Simulation summary

rVV10 gives GeSb2S4 (R-3m, #166) an E_form of -0.1 eV atom⁻¹.

PBEsol gives Ta2O5 (tantalum pentoxide) (Cmmm, #65) (-1.5% biaxial strain in the (010) plane, other dimensions held) (remark: doubtful) a conduction-band effective mass of 0.38 m_e.

MACE-MPA-0 (machine-learned potential) predicts that ordered Sn0.25Ge0.25Si0.5O2 (Pm, #6) (+1% biaxial strain in the (001) plane) has an average volume per atom of 10 Å³ per atom.

rev-vdW-DF2 gives titanium nickel silicide (TiNiSi) (F-43m, #216) (-3.6% biaxial strain in the (110) plane) a lowest Γ-point phonon frequency excluding acoustic modes (imaginary reported as negative) of 297.1 cm-1.

PBEsol predicts that Li2TiSiO5 (P4/nmm) (+0.75% biaxial strain in the (001) plane) has an average volume per atom of 10 Å³ per atom.

In experiments on unstrained Li2O (antifluorite, Fm-3m), the highest zone-centre phonon is 520 cm⁻¹ (powder, Raman spectroscopy). PBE+D3 gives α-lithium oxide (+1.2% biaxial strain in the (110) plane) (remark: without LO-TO splitting) a maximum zone-center phonon frequency (no LO-TO splitting) of 562 cm-1.

PBEsol predicts that TaPF (P3m1, #156) (+2% uniaxial strain along [1-100]) has a density of states within about 0.2 eV of the Fermi energy of 0.674 states/eV per atom and a Fermi-surface average of v_F of 3.626 10⁵ m/s.

LDA predicts that CoNiAl intermetallic (Cm, #8) (+1% biaxial strain in the (001) plane) has a density of states within about 0.2 eV of the Fermi energy of 1.020 states/eV per atom, a spin polarization near the Fermi level of -18.75 % and a largest local magnetic moment (spin contribution) of 0.412 μ_B.

PBE gives RbNaHI (P4mm, #99) (-1% uniaxial strain along [001]) an average volume per atom of 35 Å³ per atom.

PBEsol predicts that GaAlPAs (Pmm2) (remark: without LO-TO splitting) has a maximum zone-center phonon frequency (no LO-TO splitting) of 431 cm-1.

PBE gives Ga2AlBAs4 (Pm, #6) an average volume per atom of 21 Å³ per atom.

rigid-ion Morse (force field) gives wurtzite magnesium oxide (+1% biaxial strain in the (10-10) plane) a lowest Γ-point phonon frequency excluding acoustic modes (imaginary reported as negative) of 152.6 cm-1.

GFN1-xTB (tight binding) gives ZrSi5C6 (R3, #146) a conduction-band effective mass of 4.01 m_e.

GW (G0W0 from LDA) predicts that ordered AlP0.5As0.5 (P3m1, #156) has a calculated band gap of 2.2 eV.

r²SCAN gives In2AlP2As (P3m1, #156) a stiffness matrix element C13 of 38.59 GPa, a stiffness matrix element C33 of 140.7 GPa, a stiffness matrix element C44 of 31.40 GPa, a VRH Poisson's ratio of 0.280, a Vickers hardness predicted by an empirical model of 5.505 GPa and an aggregate compressional wave velocity V_P of 5.202 km s⁻¹.

rev-vdW-DF2 gives Ga2NP (P-3m1, #164) (on the lattice of Al2NP) a mean NN distance of 2.224 Å and an average distance from the Ga site to its 3 nearest neighbors of 2.128 Å.